DFT results

Q: What does r2SCAN+rVV10 give for PtGe6Se3Te4 in R3m?
A: The crystal density is 6.687 g cm⁻³, the mean nearest-neighbour distance is 2.709 Å, the a-axis lattice constant is 4.024 Å, the unit-cell parameter c is 73.21 Å and the ⟨d_NN⟩ (Pt site, 6-fold coordination) is 2.783 Å.

Q: What does DFT-r2SCAN give for Mn3CoSn4 in P4/mmm?
A: The atomic volume is 18.5 Å³ per atom.

Task: estimate the PET-OMat-S (machine-learned potential) result for BaMgAgGa2 in F222.
Answer: bulk elastic modulus 40 GPa

Task: estimate the PET-OMat-S (machine-learned potential) result for IrRuRh4Ni2Al8 in Imm2.
Answer: formation enthalpy -0.91 eV per atom

Task: estimate the AM05 result for Zr5Cu3 in P4/mmm.
Answer: calculated E_g 0.00 eV

Q: What does r2SCANh give for ordered Cd0.8Mg0.2Se in I-4?
A: The calculated lowest direct bandgap is 1.970 eV.

When NpNi2 (Fd-3m) is measured, the volume is 14.90 Å³/atom (diffraction).
Task: estimate the HISS result for NpNi2 in Fd-3m.
Answer: atomic volume 15.4 Å³ per atom

Measurements on unstrained C7H5NO5 (P-1) find a volume of 9.91 Å³/atom (120 K, diffraction).
Q: What does r2SCAN+rVV10 give for C7H5NO5 in P-1 (ε_biax = +0.8% in the (100) plane)?
A: The atomic volume is 9.5 Å³ per atom.

In experiments on NbN (Fm-3m) at ambient pressure, the volume is 10.47 Å³/atom (diffraction).
Q: What does TM give for ε-NbN in P6_3/mmc (under 3 GPa pressure)?
A: The atomic volume is 10.7 Å³ per atom.

Task: estimate the SCAN result for Hf2Si3N5 in I4/mmm.
Answer: DOS within ~0.2 eV of E_F 0.179 states/eV per atom

Q: What does DFT-PBEsol give for B1 TlCl (+2% equibiaxial strain in (110), other strain components zero)?
A: The strain energy is 3.482 meV/atom and the average in-plane stress (σ_xx + σ_yy)/2 (tensile > 0) is 0.928 GPa.

Task: estimate the evGW0@PBEsol result for Ag4Cl2IBr in C2.
Answer: calculated E_g 2.14 eV

Experimentally, unstrained Cu2O (cuprite, Pn-3m) has a hole mass of 0.58 m_e.
Task: estimate the BEEF-vdW result for Cu2O in Pn-3m ([110]–[001] shear strain: +2.25%).
Answer: harmonic mean of the directional hole effective masses 0.571 m₀, strain energy 0.214 meV/atom and σ_shear 0.223 GPa

Task: estimate the DFT-PBEsol result for Cs2Mg2Zn6As3P3 in Fmm2 (Fmm2 chemical order, 57% hetero-pairs).
Answer: ΔE relative to the C2 ordered structure (73% unlike pairs) -5.866 meV/atom

Task: estimate the DFT-r2SCAN result for Cd4SSe2Te in R3m.
Answer: calculated lowest direct bandgap 0.408 eV

Q: What does DFT-PBEsol give for Y5Se4S in I4/mmm (on the lattice of La5Se4S)?
A: The DOS within ~0.2 eV of E_F is 0.603 states/eV per atom.

Task: estimate the rVV10 result for C5H9NO3S in P1 (under 4.5 GPa pressure).
Answer: calculated lowest direct bandgap 3.811 eV

Q: What does TPSS give for Mg2ZrSiO6 in R3?
A: The electron effective mass m* is 1.70 m₀.

Q: What does BEEF-vdW give for VAu2 in Immm (remark: not the ground state; doubtful: it relaxed to a cell whose proportions differ from the given one's by over 8%)?
A: The net magnetization is 0.71 μ_B/atom.

Q: What does DFT-PBEsol give for LiSrH3 in Pm-3m (cell parameters taken from LiBaH3) (remark: without LO-TO splitting)?
A: The ω_max(Γ) is 945 cm⁻¹.

Task: estimate the r2SCAN+rVV10 result for InB3N2P2 in Pmm2 (+3% equibiaxial strain in (010), other strain components zero).
Answer: median energy of optical excitations 2.308 eV, strain energy 42.38 meV/atom and average in-plane stress (σ_xx + σ_yy)/2 (tensile > 0) 15.11 GPa

Task: estimate the DFT-PBEsol result for Ti6GaN in R-3.
Answer: formation enthalpy -0.67 eV per atom

Q: What does DFT-HSE06 give for Zr3Ru3Si2Ge in P-62c (remark: doubtful: it includes the strain energy of another functional's geometry)?
A: The formation enthalpy is -1.06 eV per atom.

Task: estimate the DFT-PBEsol result for KZrCl3 in P6_3/mmc (remark: doubtful).
Answer: DOS within ~0.2 eV of E_F 0.419 states/eV per atom